Computed values

[TASK] NaLi₂LaP₂ (P3̄m1): calculated E_gap = 1.60 eV
[HSE06+D3] BiSeCl (P3m1): calculated direct band gap = 2.060 eV
[r²SCAN] LiSr₂AuO₄ (P4/mmm): calculated direct band gap = 1.670 eV
[r²SCAN] GaAlN₂ (P4̄m2), external pressure of 7.5 GPa: lattice constant a = 3.105 Å, cell length c = 8.749 Å, density ρ = 4.910 g/cc, mean nearest-neighbor separation = 1.891 Å, shortest center-to-vertex distance in the N coordination polyhedron = 1.871 Å, longest N–X distance (X = first-shell neighbor) = 1.927 Å
[r²SCAN] CdSnSiO₅ (C2/c), external pressure of 4 GPa: lowest ω_opt(Γ) (< 0 if imaginary) = 19.73 cm⁻¹
[PBEsol] LiAgB2O4 (I-4): arithmetic mean of the Voigt and Reuss shear moduli = 75.48 GPa, Young's modulus (Voigt–Reuss–Hill average) = 199.1 GPa, elastic tensor component C11 = 303.1 GPa, elastic tensor component C12 = 105.8 GPa, elastic tensor component C13 = 144.2 GPa
[GFN1-xTB (tight binding)] TiO₂-B, uniaxially strained by -0.5% along [010]: average volume per atom = 10.6 Å^3/atom; vs experiment: unstrained TiO2 (P42/mnm): volume 10.41 Å³/atom (diffraction)
[r²SCAN] PdNi₂AgSn₂ (Cmmm), under biaxial strain of +2.4% in the (100) plane, other dimensions fixed: lowest ω_opt(Γ) (< 0 if imaginary) = 37.10 cm⁻¹
[TPSS] rhombohedral CsGeI₃: average volume per atom = 44.9 Å^3/atom; vs experiment: volume 42.79 Å³/atom (293 K, diffraction)
[HSE06] PtF₃ (R3̄c) (remark: doubtful: it relaxed to a cell whose proportions differ from the given one's by over 8%): average volume per atom = 15.5 Å^3/atom
[PBEsol] Sc3Sb2S (Immm) (remark: without LO-TO splitting): ω_max(Γ) = 289 cm⁻¹
[rVV10] NbReS₃Se (P3m1): density of states within about 0.2 eV of the Fermi energy = 0.793 states/eV per atom, arithmetic mean of the Voigt and Reuss shear moduli = 22.11 GPa, Young's modulus (Voigt–Reuss–Hill average) = 58.20 GPa, elastic tensor component C11 = 124.7 GPa, elastic tensor component C12 = 71.68 GPa, elastic tensor component C13 = 9.52 GPa
[r²SCAN] Mg₃Y₆Al₂In (Immm), +1.5% [010]/[001] shear strain: mean nearest-neighbor separation = 3.169 Å, shortest center-to-vertex distance in the Mg coordination polyhedron = 3.162 Å, longest Mg–X distance (X = first-shell neighbor) = 3.256 Å
[PBEsol] La₂O₂S (I4/mmm): average volume per atom = 19.0 Å^3/atom; vs experiment: La2O2S (P-3m1): volume 19.70 Å³/atom (diffraction)
[PBEsol] La2Zn3 (P-3m1), on the lattice of Sr2Zn3: resistivity ρ at 300 K = 90.5 μΩ-cm
[PBEsol] Lu₂PtPd (Fm3̄m): isotropic Poisson ratio (VRH) = 0.342, polycrystalline longitudinal sound velocity = 3.631 km/s, transverse elastic wave velocity in the polycrystal = 1.779 km/s, Debye temperature from elastic constants = 221.3 K
[PBEsol] CeSnO4 (P4/mmm), -4.5% biaxial strain in the (001) plane: lowest ω_opt(Γ) (< 0 if imaginary) = -309.2 cm⁻¹
[r2SCAN+SOC] Al₂Ga₂N₃As (Cm): density of states within about 0.4 eV of the Fermi energy = 0.036 states/eV per atom, energy relative to the composition-weighted average of Ga₄N₃As and Al₄N₃As in their Cm forms = -29.50 meV atom⁻¹
[DSH] AgTaO3 (R-3): calculated direct band gap = 5.201 eV
[PBEsol] B4CO4 (I-4), at 10 GPa: lowest ω_opt(Γ) (< 0 if imaginary) = 490.2 cm⁻¹, directionally averaged lattice thermal conductivity κL at 300 K = 209.9 W/m-K, κL (⊥ c, 300 K) = 209.8 W/m-K, phonon thermal conductivity along the c-axis at 300 K = 210.2 W/m-K, directionally averaged lattice thermal conductivity at 300 K without isotope scattering = 228.6 W/m-K
[LDA] Sc₂SeS (R3̄m): average volume per atom = 17.8 Å^3/atom
[HSE06] cubic Laves phase NbCr₂, [110] axis strained by +2.4%, remaining dimensions unchanged: lowest ω_opt(Γ) (< 0 if imaginary) = 185.6 cm⁻¹
[HSE06] La₂Al₂Se₃S (Pm): average volume per atom = 23.5 Å^3/atom
[HISS] NiAlP (F-43m): density of states within about 0.2 eV of the Fermi energy = 0.081 states/eV per atom, arithmetic mean of the Voigt and Reuss shear moduli = 54.75 GPa, Young's modulus (Voigt–Reuss–Hill average) = 147.9 GPa, elastic tensor component C11 = 200.2 GPa, elastic tensor component C12 = 147.0 GPa, elastic tensor component C44 = 88.48 GPa
[rSCAN] KAuI₂ (P6₃/mmc) (remark: doubtful: it includes the strain energy of another functional's geometry): formation enthalpy = -0.93 eV per atom
[r²SCAN] ZnO (I4cm), -1.5% biaxial strain in the (110) plane: strain energy = 4.521 meV atom⁻¹, average in-plane stress (tensile positive) = -3.598 GPa
[vdW-DF2] MnCr2Se4 (P-1): maximum local spin moment = 3.773 μB
[PET-OMAD-S (machine-learned potential)] Ga₂AlN₃ (I4̄m2): directionally averaged lattice thermal conductivity κL at 300 K = 103.5 W/m-K, κL (⊥ c, 300 K) = 116.0 W/m-K, directionally averaged lattice thermal conductivity at 300 K without isotope scattering = 112.1 W/m-K
[PBEsol] VAu4 (I4/mmm), +3% biaxial strain in the (001) plane: lowest ω_opt(Γ) (< 0 if imaginary) = 57.33 cm⁻¹
[LDA] cinnabar-type CdTe (P3₁21), uniaxially strained by +0.5% along [11̄00] (remark: without LO-TO splitting): ω_max(Γ) = 190 cm⁻¹; vs experiment: unstrained CdTe (F-43m): highest zone-centre phonon 141 cm⁻¹ (Raman scattering)
[LDA] Mg₅S₃Se₂ (I4̄m2): electron effective mass = 0.22 m0
[r2SCAN+D3(BJ)] V₂MoWO₁₀ (P4̄) (remark: not the ground state): density ρ = 4.957 g/cc, mean nearest-neighbor separation = 1.720 Å, lattice constant a = 6.550 Å, mean bond length at the Mo site for 4-fold coordination = 1.765 Å, mean bond length at the W site for 4-fold coordination = 1.773 Å